magnesium metagermanate ilmenite; r2SCAN (remark: without LO-TO splitting); highest zone-center phonon frequency 714 cm-1; vs experiment: highest zone-centre phonon = 719 cm⁻¹ (powder, 293 K, Raman spectroscopy)
Sr2LaWO6 in C2/m; r²SCAN+U (remark: without LO-TO splitting); highest zone-center phonon frequency 768 cm-1
orthorhombic Au2 Bi1 Cs4 Sb1 in #38; r²SCAN+rVV10 (remark: without LO-TO splitting); highest zone-center phonon frequency 168 cm-1
alpha-pentatantalum trisilicide; r2SCAN (remark: without LO-TO splitting); highest zone-center phonon frequency 408 cm-1
6H-barium metatitanate; r2SCAN (remark: has imaginary modes; without LO-TO splitting); highest zone-center phonon frequency 776 cm-1; vs experiment: BaTiO3 (tetragonal perovskite, P4mm): highest zone-centre phonon = 520 cm⁻¹ (powder, 300 K, Raman spectroscopy)
tetragonal Ga4 Mn1 Se8 Zn1 in #81; r²SCAN+rVV10 (remark: without LO-TO splitting); highest zone-center phonon frequency 272 cm-1
tetragonal Ga1 Nb2 Rh2 Sb1 in #122; r2SCAN (remark: without LO-TO splitting); highest zone-center phonon frequency 250 cm-1
Rb3NaTh2S6 in C2/m; r²SCAN+rVV10 (remark: without LO-TO splitting); highest zone-center phonon frequency 304 cm-1
monoclinic Ge1 N2 O1 Si1 in #8; r2SCAN (remark: without LO-TO splitting); highest zone-center phonon frequency 1064 cm-1
hexagonal B2 In3 O12 Ta3 in #189; r2SCAN (remark: has imaginary modes; without LO-TO splitting); highest zone-center phonon frequency 1274 cm-1
V3S5 in P1; r²SCAN+U (remark: without LO-TO splitting); highest zone-center phonon frequency 430 cm-1
RbAu in Pm-3m; r2SCAN (remark: without LO-TO splitting); highest zone-center phonon frequency 71 cm-1
monoclinic Cr1 Ni1 O5 P1 in #15; r²SCAN+U (remark: without LO-TO splitting); highest zone-center phonon frequency 1089 cm-1
rhombohedral Ba2 Cu3 F12 Rh1 in #166; r2SCAN (remark: without LO-TO splitting); highest zone-center phonon frequency 562 cm-1
stibnite Sb2S3 in Pnma; r²SCAN+rVV10 (remark: without LO-TO splitting); highest zone-center phonon frequency 344 cm-1
rhombohedral B2 Ba1 Hf1 O6 in #167; r2SCAN (remark: without LO-TO splitting); highest zone-center phonon frequency 1263 cm-1